* BaMnSn2 (I4/mmm): PBEsol DOS near EF (about ±0.2 eV) 0.844 states/eV per atom, maximum local spin moment 3.334 μ_B
* ScSr2VO6 (P4/mmm), at 6 GPa: r2SCAN DOS near EF (about ±0.2 eV) 0.119 states/eV per atom
* CuSe (F4̄3m, no. 216): PBEsol DOS near EF (about ±0.2 eV) 0.779 states/eV per atom, average vF 5.460 10⁵ m/s
* ordered Hf₀.₅Ti₀.₅Si₀.₅Ge₀.₅ (Pmmm, no. 47): PBEsol DOS near EF (about ±0.2 eV) 0.542 states/eV per atom, average vF 3.833 10⁵ m/s
* α-ZrSi (Pnma, no. 62), under biaxial strain of +1.5% in the (010) plane: PBE DOS near EF (about ±0.2 eV) 0.286 states/eV per atom, E(ε) − E(0) 6.368 meV per atom, average in-plane stress (tensile positive) 3.725 GPa
* TaTe₂, two-dimensional structure: PBE DOS near EF (about ±0.2 eV) 0.715 states/eV per atom, mean in-plane stiffness (2D Young's modulus) 51.66 N/m
* LaFeO3 (R-3c): PBEsol DOS near EF (about ±0.2 eV) 0.546 states/eV per atom, spin polarization near the Fermi level -63.89 %, maximum local spin moment 2.548 μ_B; vs experiment: LaFeO3 (Pnma): ordered moment = 4 μB (for Fe, 290 K, neutron powder diffraction)
* B1 ZrN, +0.75% strain applied along the [001] axis: revPBE DOS near EF (about ±0.2 eV) 0.345 states/eV per atom, average vF 9.872 10⁵ m/s, E(ε) − E(0) 0.971 meV per atom, σ (uniaxial, tension positive) 3.388 GPa
* AuAg (P6₃/mmc, no. 194): rSCAN DOS near EF (about ±0.2 eV) 0.260 states/eV per atom
* Sc₂In (P6₃/mmc, no. 194), lattice fixed to that of Y₂In: PBEsol DOS near EF (about ±0.2 eV) 1.477 states/eV per atom
* Mg₂CdWTe₆ (Imm2, no. 44): PBEsol (remark: doubtful) DOS near EF (about ±0.2 eV) 0.206 states/eV per atom
* SnCdS2 (P4/mmm), on the lattice of SnGeS2: WC DOS near EF (about ±0.2 eV) 0.190 states/eV per atom
* Pb₂FeNbO₆ (P4/mmm, no. 123): SCAN DOS near EF (about ±0.2 eV) 0.117 states/eV per atom, spin polarization near the Fermi level -62.06 %, maximum local spin moment 4.083 μ_B; vs experiment: PbFe0.5Nb0.5O3 (alloy, rhombohedral perovskite, R3): ordered moment = 2.55 μB (polycrystal, for Fe, 4.2 K, neutron diffraction)
* rock salt TiC: PBEsol DOS near EF (about ±0.2 eV) 0.151 states/eV per atom, average vF 5.561 10⁵ m/s, shear modulus (VRH average) 190.6 GPa, VRH-averaged elastic modulus E 461.9 GPa, single-crystal elastic constant C11 557.2 GPa, single-crystal elastic constant C12 121.6 GPa; vs experiment: shear modulus = 182 GPa (cubic, 293 K, polycrystal average from single-crystal data), Young's modulus = 451 GPa (fcc), C11 = 512 GPa (single crystal), C12 = 113 GPa (cubic, single crystal, 298 K)
* CsCl-type CoAl, lattice fixed to that of CoGa: PBEsol DOS near EF (about ±0.2 eV) 0.434 states/eV per atom, average vF 3.190 10⁵ m/s, maximum local spin moment 0.000 μ_B
* Ta (Fm-3m): PW91 DOS near EF (about ±0.2 eV) 1.221 states/eV per atom, average vF 5.581 10⁵ m/s